Calculations on Mo5RuRhAl (Pmm2) with PBEsol (remark: without LO-TO splitting) yield a top zone-centre optical mode of 363 cm⁻¹.

With HSE06+D3(BJ), we obtain for HgP2 (P6_3/mmc) a softest optical mode frequency at q = 0 (negative if unstable) of 16.73 cm⁻¹.

Calculations on In2Sb2S3Se3 (R3m) (+2% (0001) biaxial strain) with rVV10 yield a softest optical mode frequency at q = 0 (negative if unstable) of 17.71 cm⁻¹.

Calculations on Mg3NiO4 (Pm-3m) (-3% strain applied along the [110] axis) with HSE06 yield a crystallographic density Dx of 4.497 g/cm3, an average nearest-neighbor distance ⟨dNN⟩ of 2.069 angstrom, a shortest center-to-vertex distance in the Mg coordination polyhedron of 2.069 angstrom, a longest Mg–neighbour distance in the first coordination sphere of 2.111 angstrom and an average transverse strain of 0.629 %.

With PBEsol, we obtain for MgSe (P4_2/mnm) (P = 3 GPa) a calculated Eg (direct) of 2.646 eV. Experiment gives MgSe (zincblende, F-43m) at ambient pressure a band gap of 4.0 eV.

With PBEsol, we obtain for AuFe2Zn (P4/mmm) a bulk modulus of 174 GPa.

Calculations on Sr3PBr3 (Pm-3m) with PBEsol yield a softest optical mode frequency at q = 0 (negative if unstable) of 27.37 cm⁻¹, a mean high-frequency relative permittivity of 4.941, a polarization-averaged long-wavelength refractive index of 2.223 and an optical anisotropy Δn (ne − no) of 0.000.

Calculations on IrRhPt10 (I4/mmm) with optB86b-vdW yield a mean density of states in a window of roughly ±0.4 eV centred on EF of 1.512 states/eV per atom.

Calculations on SrCO3 (R3m) with rev-vdW-DF2 yield a mean atomic volume of 12.8 Å³/atom. Experimentally, SrCO3 (Pnma) has a volume of 12.76 Å³/atom (diffraction).

With rVV10, we obtain for Ni3Se4O2 (R3) a mean atomic volume of 17.4 Å³/atom.

With r2SCAN, we obtain for Lu4SiGe3O14 (R-3m) an electron effective mass m* of 0.36 m_0.

With r2SCAN, we obtain for TiCu5Sb (P4/mmm) an enthalpy of formation of 0.13 eV per atom.

With r2SCAN, we obtain for VPt5 (Cmmm) (lattice fixed to that of TiPt5) a softest optical mode frequency at q = 0 (negative if unstable) of 88.22 cm⁻¹.

Calculations on Pt2CuAl (P4/mmm) with rev-vdW-DF2 yield a mean density of states in a window of roughly ±0.4 eV centred on EF of 0.217 states/eV per atom.

With r2SCAN, we obtain for CdHgO2 (P63/mmc) (remark: doubtful) a static εr of 8.4.

Calculations on SO2Cl2 (Fdd2) with rVV10 yield a softest optical mode frequency at q = 0 (negative if unstable) of -28.58 cm⁻¹.